AgSr2 in Pnnm, No. 58, under 2 GPa | AM05 | volume: 38 Å³/atom
AlRh7 in Fm-3m, No. 225 | r2SCAN+rVV10 | volume: 14 Å³/atom
NaPtPS4 in I4/mcm, at 1.5 GPa | r²SCAN | volume: 22 Å³/atom
AuCoCaGe2 in F222, No. 22 | GGA-PBEsol | volume: 18 Å³/atom
titanium(II) oxide in P-62m, No. 189 | r²SCAN | volume: 10 Å³/atom; vs experiment: TiO (Fm-3m): volume = 9.11 Å³/atom (diffraction)
ordered AlP0.25As0.5Sb0.25 in I-42m, No. 121, +1% axial strain in the [100] direction | GGA-PBEsol | volume: 24 Å³/atom
NaGeH3 in R3m | PET-OMAD-S (machine-learned potential) | volume: 16 Å³/atom
nickel monosilicide in P4/nmm, No. 129 | HSE | volume: 11 Å³/atom; vs experiment: NiSi (Pnma): volume = 12.10 Å³/atom (diffraction)
Ga2Ru4Sc3Hf3 in I4/mmm, No. 139 | OFR2 | volume: 17 Å³/atom
Bi2In6Ca3Sb in C2/m, No. 12 | PET-OMat-S (machine-learned potential) | volume: 29 Å³/atom
GaK3CsI5 in P1, No. 1 | r²SCAN | volume: 46 Å³/atom
PbLi2GeTeS2Se in Cm, No. 8 | MACE-MPA-0 (machine-learned potential) | volume: 24 Å³/atom
Cs3AsS3 in R3m, No. 160 | r2SCAN+D4 | volume: 35 Å³/atom
ZnCuPdLa in R3m, No. 160 | SevenNet-l3i5 (machine-learned potential) | volume: 20 Å³/atom
WPtSrO6 in P312, No. 149 | BEEF-vdW | volume: 15 Å³/atom
alpha-SnWO4, (100) in-plane biaxial strain of +2.25% | r²SCAN | volume: 14 Å³/atom; vs experiment: unstrained SnWO4 (Pnna): volume = 13.65 Å³/atom (diffraction)
AlBN2 in Pm | rev-vdW-DF2 | volume: 10 Å³/atom
CdRbKFCl3 in Imm2, No. 44 | HSE | volume: 27 Å³/atom
AlGa5P4Sb2 in Pmm2, No. 25, (001) in-plane biaxial strain of -1.5% | HSE | volume: 23 Å³/atom
AlB2-type CrB2 in P6/mmm, +0.75% biaxial strain in the (11-20) plane | GGA-PBEsol | volume: 7 Å³/atom; vs experiment: unstrained CrB2 (P6/mmm): volume = 7.82 Å³/atom (diffraction)
MoW2Ta2 in I4mm, No. 107 | r2SCAN+SOC | volume: 17 Å³/atom
ZnCs2F5 in P4/mmm, No. 123, (001) in-plane biaxial strain of +2% | MS-PBEl | volume: 24 Å³/atom
ZnAgSc2 in Cmcm, No. 63 | GGA-PBEsol | volume: 19 Å³/atom
SnSiC in P-3m1, No. 164 | GGA-PBEsol | volume: 18 Å³/atom
Cu3Ga in I4/mmm | MACE-MPA-0 (machine-learned potential) | volume: 13 Å³/atom
Zn2Au2Ba3As4 in P-3m1, No. 164 | BLYP | volume: 28 Å³/atom
PtTiSi in F-43m, No. 216 | TPSS | volume: 17 Å³/atom
Ca2OPo in P4/nmm, No. 129 | r²SCAN | volume: 24 Å³/atom
rubidium bisulfide in Cmcm, No. 63, under 3 GPa | MS-PBEl (remark: doubtful: it relaxed to a cell whose proportions differ from the given one's by over 8%) | volume: 23 Å³/atom
Rb4HCl3 in Cmmm | DFT-LDA | volume: 31 Å³/atom
ordered Cd0.25Zn0.75S0.75Te0.25 in P3m1, No. 156 | PET-MAD-S 1.6 (machine-learned potential) | volume: 23 Å³/atom
Pd2Fe2Cr in I4/mmm, No. 139 | GGA-PBEsol (remark: doubtful) | volume: 13 Å³/atom